Simulation summary

When the hafnium titanium oxide HfTi3O8 (space group P-42m) is calculated with PBEsol, the volume per atom is 10 Å³ per atom.
We ran PBE on TiWN2 (space group P3m1) and found that its DOS near E_F (about ±0.2 eV) is 0.218 states/eV per atom and its average electron speed at the Fermi level is 2.552 10⁵ m/s.
We ran PBEsol on the scandium lead niobium oxide ScPb2NbO6 (space group Amm2) ((001) plane strained biaxially by +2%, remaining dimensions unchanged) and found that its avg. NN distance r_NN is 2.036 angstrom and its longest Pb bond length in the first coordination shell is 2.456 angstrom.
We ran PBEsol on PTaO4 (space group Cmmm) and found that its VRH shear modulus G is 155.8 GPa and its E_Hill is 394.5 GPa.
When the yttrium scandium nitride YSc4N5 (space group C2/m) (-1% equibiaxial strain in (001)) is calculated with LDA, the volume per atom is 11 Å³ per atom.
When intermetallic LaZn2 (space group Imma) ((001) plane strained biaxially by +1.6%, remaining dimensions unchanged) is calculated with AM05, the calculated energy band gap is 0.0 eV.
When cubic ZnSe (pressurized to 3 GPa) is calculated with Stillinger-Weber (force field), the volume per atom is 22 Å³ per atom. In the lab, ZnSe (F-43m) at ambient pressure shows a volume of 22.76 Å³/atom (diffraction).
We ran PBE on spinel Cr2CdS4 (space group Fd-3m) (spin-polarized, FM) (remark: doubtful: it includes the strain energy of another functional's geometry) and found that its heat of formation is -0.8 eV per atom.
When SrCa2F6 (space group I4/mmm) (+3% uniaxial strain along [100]) is calculated with PET-OMAD-S (machine-learned potential), the volume per atom is 14 Å³ per atom.
When GeSi14C (space group P3m1) is calculated with GFN1-xTB (tight binding), the volume per atom is 21 Å³ per atom.
We ran PBE on tetragonal K2SnCl6 (space group P4/mnc) and found that its heat of formation is -1.5 eV per atom. Experimentally, K2SnCl6 (Fm-3m) has a formation enthalpy of -1518 kJ/mol (single crystal, 298 K).
We ran MACE-MPA-0+D3(BJ) (machine-learned potential) on Mg2TiGeO6 (space group R3) (+1% uniaxial strain along [0001], other dimensions held) and found that its elastic strain energy is 0.835 meV/atom and its applied uniaxial stress (σ > 0 for tension) is 2.599 GPa.
When AlInPAs (space group R3m) is calculated with PBEsol, the minimum optical phonon frequency ω_min at the Γ point (imaginary modes negative) is 59.91 1/cm.
When AlGa3N2P2 (space group P3m1) (+2% equibiaxial strain in (11-20)) is calculated with PBE, the calculated energy band gap is 0.0 eV.
We ran rSCAN on body-centered cubic Ni and found that its total magnetic moment per atom is 0.6 μB/atom. In the lab, Ni (bcc, Im-3m) shows a saturation moment per atom of 0.52 μB (film under 3.5 nm thick on GaAs(001)).
When the tungsten rhenium selenide WReSe4 (space group P-6m2) is calculated with PBE, the calculated energy band gap is 0.0 eV.
When Zn2Pb2SeTe3 (space group Pmmm) is calculated with PBE, the volume per atom is 29 Å³ per atom.
We ran PBEsol on intermetallic AgCuAuSn (space group F-43m) and found that its volume per atom is 17 Å³ per atom.
We ran PBE on ZrV5CN5 (space group P3m1) (+2% biaxial strain in the (0001) plane, other dimensions held) and found that its DOS near E_F (about ±0.4 eV) is 0.505 states/eV per atom.
We ran PBEsol on ZnCdSSe (space group P3m1) (+0.5% equibiaxial strain in (0001)) and found that its elastic strain energy is 0.374 meV/atom and its average in-plane stress (tensile positive) is 0.499 GPa.
When β-Si3N4 (space group P63/m) ((10-10) plane strained biaxially by +2%, remaining dimensions unchanged) is calculated with GFN1-xTB (tight binding), the calculated min. direct gap is 5.046 eV. In the lab, unstrained Si3N4 (cubic spinel, Fd-3m) shows a band gap of 4.8 eV (powder, soft X-ray absorption and emission spectroscopy).
When the europium aluminum silicide EuAl2Si2 (space group P-3m1) is calculated with PBEsol, the crystal density is 4.232 g/cc, the avg. NN distance r_NN is 2.603 angstrom, the lattice constant a is 4.161 angstrom, the lattice parameter c is 6.856 angstrom and the mean bond length between the Eu site and its 6 nearest neighbours is 2.993 angstrom. In the lab, EuAl2Si2 (P-3m1) shows a = 4.181, c = 7.259 Å (powder, X-ray diffraction).
We ran revTPSS on a two-dimensional crystal of Ga2InSb3Te9 (remark: doubtful) and found that its work function Φ is 5.0 eV.
When the barium titanium tin oxide Ba2TiSnO6 (space group P4/mmm) (+2.4% equibiaxial strain in (001)) is calculated with SCAN, the elastic strain energy is 15.16 meV/atom and the average in-plane stress (tensile positive) is 7.420 GPa.